Computed values

According to DFT (r2SCAN), WLiNa2O3H3 (R3, rhombohedral) has a calculated band gap of 3.8 eV. At the DFT-PBEsol level, PbHgSTe (R3m, rhombohedral) shows an average volume per atom of 34 A^3/atom. According to MACE-MPA-0 (machine-learned potential), CrLa2MgO6 (R-3, rhombohedral) (+0.8% equibiaxial strain in (0001)) has an average volume per atom of 12 A^3/atom. According to hybrid DFT (HSE06), LiNbO3-type lithium metatantalate has a unit cell dimension a of 5.140 Å, a unit-cell parameter c of 13.78 Å, a calculated density of 7.452 g cm⁻³, an average nearest-neighbor distance ⟨dNN⟩ of 1.938 Å, a distance from tantalum to the closest atom in its first coordination shell of 1.912 Å and a maximum first-shell bond length around tantalum of 2.063 Å. In the lab, it shows a = 5.154, c = 13.784 Å (rhombohedral R3c) and a density of 7.45 g/cm³ (trigonal, single crystal, 298 K). According to SevenNet-0 (machine-learned potential), Al2CuPSe2 (I-4m2, tetragonal) has an average volume per atom of 22 A^3/atom. At the hybrid DFT (HSE06) level, MnAu5Ag4 (P2/m, monoclinic) (remark: not the ground state) shows a ΔHf of -0.1 eV per atom. At the hybrid DFT (HSE06) level, RbAuS2O8 (P-1) shows a unit cell dimension a of 4.259 Å, a unit cell dimension b of 5.162 Å, a unit-cell parameter c of 8.928 Å, a calculated density of 4.216 g cm⁻³ and an average nearest-neighbor distance ⟨dNN⟩ of 1.637 Å. When it is measured, a = 4.236, b = 4.975, c = 8.89 Å (single crystal, single-crystal diffraction, on the paper's own axes). According to DFT-PBEsol, Cs6TeSO8F2 (F-43m, cubic) (+1.5% equibiaxial strain in (111)) (remark: doubtful) has a hole effective mass (harmonic mean over directions) of 3.725 m0. According to DFT-PBEsol, SiGe5N8 (Pm, monoclinic) (shear strain of +5.4% between the [001] and [010] directions) (remark: doubtful: two programs disagree under PBEsol) has a hole effective mass (harmonic mean over directions) of 8.636 m0. According to rSCAN, wurtzite boron monophosphide (shear strain of +6.75% between the [1-100] and [11-20] directions) has a conduction-band effective mass of 0.32 m0. Measurements on unstrained BP (zincblende, F-43m) find an electron mass of 0.67 m_e (300 K). According to BLYP, Mg6Si2NF (Fm-3m, cubic) has a ΔHf of -0.7 eV per atom. According to LDA (VWN), Ca2TeCl2 (P-3m1) (remark: doubtful) has a hole effective mass (harmonic mean over directions) of 0.588 m0.